Calculated properties

With mBJ, we obtain for BaCa3Ge8 [R32] (-4.5% uniaxial strain along [0001]) a computed electronic band gap of 0.00 eV. Calculations on Hg2Mg2SSe3 [#156] with PBEsol+D3(BJ) (remark: doubtful: the gap is so narrow that the bands may be crossed or inverted) yield a computed electronic band gap of 0.04 eV. Calculations on AlAsInP [#156] (-3% uniaxial strain parallel to [1-100]) with HSE06 yield a computed electronic band gap of 1.86 eV. Calculations on Cs3Pd2RbTe4 [#5] with HSE06 yield a computed electronic band gap of 1.27 eV. With PBEsol, we obtain for Ag4K3RbSe4 [#107] a computed electronic band gap of 0.40 eV. Calculations on copper(I) nitride (Cu3N) [#221] (+2.25% (001) biaxial strain, out-of-plane dimension fixed) with HSE06 yield a computed electronic band gap of 1.13 eV. Experimentally, unstrained Cu3N (anti-ReO3, Pm-3m) has an optical gap of 1.92 eV (UV-vis absorption). With HSE06, we obtain for Cd3Te4Zn [#160] a computed electronic band gap of 1.53 eV. With r2SCAN, we obtain for C2HfNb2Ta [#156] a computed electronic band gap of 0.00 eV. With sX-LDA, we obtain for Bi2MgSn2 [#36] a computed electronic band gap of 0.00 eV. With HSE06, we obtain for HfIrNbTa [#216] a computed electronic band gap of 0.00 eV. With rev-vdW-DF2, we obtain for Hg2SeTe [#156] (+2.25% [1-100] uniaxial strain, lateral dimensions fixed) a computed electronic band gap of 0.00 eV. With r2SCAN, we obtain for GeSi3 [#115] (+1.5% (001) biaxial strain, out-of-plane dimension fixed) a computed electronic band gap of 0.62 eV. Calculations on AlAs4In4Sb [#160] with PBEsol yield a computed electronic band gap of 0.00 eV. Calculations on post-perovskite MgGeO3 [Cmcm] with HSE06 yield a computed electronic band gap of 4.73 eV. In the lab, MgGeO3 (Pbca) shows an optical gap of 5.68 eV (polycrystal, 295 K, diffuse reflectance). Calculations on Ag2HgS2Se2Si [#5] with HSE06 yield a computed electronic band gap of 1.22 eV. Calculations on Ba2CaO3 [#71] (cell parameters taken from Ba2SrO3) with HSE06 yield a computed electronic band gap of 3.60 eV. With HSE06, we obtain for CoLa2MnSi6 [#38] (-0.75% biaxial strain parallel to (001)) a computed electronic band gap of 0.00 eV. With HSE06, we obtain for BeZnTe2 [R3m] (+1.5% biaxial strain in the (0001) plane) a computed electronic band gap of 2.77 eV. Calculations on YSeO [Cmce] with SG4 yield a computed electronic band gap of 0.00 eV. With r2SCANh, we obtain for B2GaP3 [#156] (+1.6% (0001) biaxial strain, out-of-plane dimension fixed) a computed electronic band gap of 1.05 eV. Calculations on CsS2Sb [#166] with vdW-DF-C09 yield a computed electronic band gap of 0.81 eV. With WC, we obtain for AgAuSn2 [#123] (cell parameters taken from AgInSn2) a computed electronic band gap of 0.00 eV. Calculations on barium zincate (BaZnO2) [#152] with HSE06 yield a computed electronic band gap of 3.94 eV. With HISS, we obtain for V6Mo3Mn2Cr [Cmmm] a computed electronic band gap of 0.00 eV.